Compound, Space group, Case, experiment, Method, Remark, Result
Sc₆MgZnO₂, Fm3̄m, -, -, DFT (r2SCAN), -, a 8.825 Å; mass per unit volume 3.783 g/cm³; average nearest-neighbor distance 2.389 Å; min. Zn–1NN distance 3.120 Å; longest Zn bond length in the first coordination shell 3.120 Å
InAlTeSe₂, Cm, -, -, rVV10, -, mean first-shell distance ⟨R⟩ for the Se site 2.450 Å
Mg6SeS2Te3, P31m, "+1% biaxial strain in the (0001) plane, other dimensions held", -, hybrid DFT (HSE06), -, electron band mass 0.24 m_0
Fe₂Se₃O₁₂, P2₁/c, -, -, hybrid DFT (HSE06), not the ground state, V/N 14 Å3/atom
calcite-type FeBO₃, -, uniaxial strain ε = +2% along [0001], unstrained FeBO3 (R-3c): volume 8.95 Å³/atom (diffraction), SevenNet-0 (machine-learned potential), -, V/N 9 Å3/atom
CoIn₂, P6₂22, at 7.5 GPa, -, DFT (r2SCAN), -, density of states N(E) averaged over approximately EF ± 0.4 eV 0.787 states/eV per atom; enthalpy relative to the Fddd phase 8.800 meV/atom
Ti₇Pb₄, R3̄m, -, -, DFT (PBEsol), -, mass per unit volume 9.133 g/cm³; average nearest-neighbor distance 2.784 Å; a 5.711 Å; lattice constant c 22.48 Å; mean first-shell distance ⟨R⟩ for the Pb site 2.889 Å
MgScRhPt, P4/nmm, -, -, SG4, -, V/N 16 Å3/atom